MgZrRhZn [No. 216] | HSE06 hybrid DFT (remark: doubtful: it includes the strain energy of another functional's geometry) | formation enthalpy -0.53 eV per atom
Na<sub>3</sub>H<sub>2</sub>At [No. 139] | rev-vdW-DF2 | formation enthalpy -0.57 eV per atom
YGa [No. 63] | DFT-LDA | formation enthalpy -0.71 eV per atom [experiment: formation enthalpy -140 kJ/mol (powder, high-temperature direct synthesis calorimetry)]
Ga3AlP2As2 [R3m] | WC (remark: doubtful: it includes the strain energy of another functional's geometry) | formation enthalpy -0.39 eV per atom